First-principles data

Experiment gives CdI2 (P63mc) a smallest direct gap of 3.8 eV (at an unstated temperature, by optical reflectivity, on a single crystal). 6H-CdI2 in P-3m1 was studied in PBEsol, where its calculated smallest valence-to-conduction band gap at the same k-point equals 2.223 eV. Within PBE+D3(BJ), a sheet of Sn2NBr in Pmn21 (1 layer) is found to have an energy of cleavage of 0.29 J m-2. The (11-20) surface of Zn2SSe in R3m (4.0 Å film) was studied in PBE, where its ionization potential equals 5.98 eV. Within optB88-vdW, the neutral point defect V(Si) (next to 6 Co, 1 Pd and 6 Si) in PdCo₃Si₄ in R3 (supercell of 32 atoms) (remark: doubtful) is found to have a density of electronic states g(E) within roughly 0.4 eV on either side of the Fermi level of 0.356 states/eV per atom. Within PBE+D3(BJ), a neutral Si vacancy in SnSiO4 in Cmmm (under +0.8% of biaxial strain in the (001) plane ({001} on the underlying tetragonal axes), 24-atom cell, from the pure elements) (remark: doubtful: it includes the strain energy of another functional's geometry) is found to have a ΔEf of 13.34 eV. Bi substituting for Ge (site 2 of 3) in Ge3Si in R-3m (under +1% of biaxial strain in the (0001) plane ({111} on the underlying cubic axes), 1 in 24) was studied in PBE, where its cell parameter a equals 4.057 Å, its unit-cell edge length c equals 39.69 Å, its average nearest-neighbor distance at the 4-coordinate dopant site equals 2.721 Å and its ΔV_atom/V_atom equals 1.427 %. Within r²SCAN, the (11-20) α-AlLiO₂ surface (d_slab = 8.5 Å) is found to have an ionization potential of 6.17 eV. Within SevenNet-l3i5 (machine-learned potential), the point defect Sb(Sn) in MgAgAs-type SnAuSc (1 out of 8) is found to have a ΔE_sub of -0.16 eV. the (11-20) Ga₃In₂P₅ surface in R3m (d_slab = 4.0 Å) was studied in PBEsol, where its ionization potential equals 5.53 eV. Within r²SCAN, the (100) Ga₃NAs₂ surface in Imm2 (d_slab = 7.6 Å) is found to have an ionization potential of 5.46 eV. The point defect O(F) in CaFCl in P4/nmm (+0.75% equibiaxial strain parallel to (001), O doping level 25%) was studied in LDA, where its cell parameter a equals 3.808 Å, its unit-cell edge length c equals 6.571 Å, its average nearest-neighbor distance at the 4-coordinate dopant site equals 2.268 Å and its ΔV_atom/V_atom equals -0.261 %. In the lab, In2Ge2O7 (C2/m) shows a volume of 12.73 Å³/atom (300 K, diffraction). Within SevenNet-l3i5+D3(BJ) (machine-learned potential), thortveitite-type In₂Ge₂O₇ is found to have a mean atomic volume of 13.3 Å^3/atom. The (100) surface of PtPdSi2 in Pmn21 (7.1 Å film) was studied in PBEsol, where its density of electronic states g(E) within roughly 0.4 eV on either side of the Fermi level equals 0.411 states/eV per atom. A sheet of CuSnO₂ in P4mm (3 monolayers) was studied in PBE+U+D3 (remark: doubtful), where its density of electronic states g(E) within roughly 0.2 eV on either side of the Fermi level equals 0.323 states/eV per atom. Within PBE0@PBE, a sheet of 1T-HfSe2 in P-3m1 (1 layer) is found to have an ionization potential of 6.29 eV. Within PBE, the (11-20) SnGe₄STe₄ surface in R3m (d_slab = 8.4 Å) is found to have an electron affinity of 3.99 eV. Within r²SCAN, InAgI₄ in P2/m is found to have a calculated band-gap energy of 0.76 eV. The point defect N(O) (site 1 of 4) in V₂NbTaO₁₀ in P4 (10% N-doped) was studied in PBEsol, where its cell parameter a equals 6.822 Å, its unit-cell edge length c equals 3.987 Å, its average distance from the dopant site to its nearest neighbor equals 1.758 Å and its ΔV_atom/V_atom equals 0.606 %. Within WC, the (11-20) θ-TaN surface in P-6m2 (d_slab = 5.9 Å) (remark: doubtful: it includes the strain energy of another functional's geometry) is found to have a surface energy of 3.47 J m-2. The (10-10) surface of 2H-SiC in P63mc (13.3 Å film, hydrogen-capped) was studied in PBEsol, where its ionization potential equals 4.92 eV. The point defect Ag(Zn) (site 3 of 3) in Zn₃Mg₂Te₅ in Cm (1 out of 9) was studied in PBEsol (remark: doubtful), where its ΔE_sub equals 1.25 eV. Within PBEsol, the (010) orthorhombic WP₂ surface (d_slab = 22.4 Å) is found to have a density of electronic states g(E) within roughly 0.2 eV on either side of the Fermi level of 0.295 states/eV per atom. When PtSe2 (1T monolayer, P-3m1) is measured, the band gap is 2.0 eV (monolayer, film, 77 K, scanning tunnelling spectroscopy). A sheet of CdI2-type PtSe₂ (4 monolayers) was studied in r2SCAN+SOC, where its calculated band-gap energy equals 0.00 eV. Within PBEsol, Al₂CuRh in C2/m is found to have a lowest zone-center optical phonon frequency (negative if imaginary) of 133.1 1/cm. Within r²SCAN, the point defect Cu(Zn) (site 2 of 2) in Zn₄MgO₅ in I4/mmm (1 out of 20) is found to have a ΔE_sub of 2.09 eV. Pb₆S₅Se in P-3m1 was studied in PBEsol, where its Voigt–Reuss–Hill shear modulus equals 32.55 GPa, its VRH Young's modulus equals 82.43 GPa, its single-crystal elastic constant C11 equals 100.2 GPa, its single-crystal elastic constant C12 equals 30.07 GPa, its single-crystal elastic constant C13 equals 46.05 GPa and its single-crystal elastic constant C33 equals 84.79 GPa. Within PET-OMat-S (machine-learned potential), the neutral point defect P(Ti) in a sheet of TiPBr (36-atom supercell, referenced to the pure elements) is found to have a ΔEf of 1.95 eV. the (100) Zn₂CdS₂Se surface in I-4m2 (d_slab = 9.9 Å) was studied in PBEsol+D3(BJ), where its ionization potential equals 5.77 eV. Experimentally, bulk In2S3 (I41/amd) has a band gap of 2.12 eV (powder, optical characterisation). the (10-11) In₂S₃ surface in R-3c (d_slab = 11.0 Å) was studied in PBE, where its calculated band-gap energy equals 1.09 eV. Within PBE, the (010) surface of W2Mo in Fmmm (6.7 Å film) is found to have a workfunction of 4.78 eV. The point defect Te(Sb) (site 1 of 2) in In₃As₂Sb in Pm (1 out of 4) was studied in LDA (remark: doubtful: it includes the strain energy of another functional's geometry), where its ΔE_sub equals -0.08 eV. In the lab, InCuS2 (chalcopyrite, I-42d) shows an electron affinity of 4.04 eV. The (110) face of roquesite (InCuS₂) (d_slab = 9.7 Å) was studied in r²SCAN, where its electron affinity equals 4.30 eV.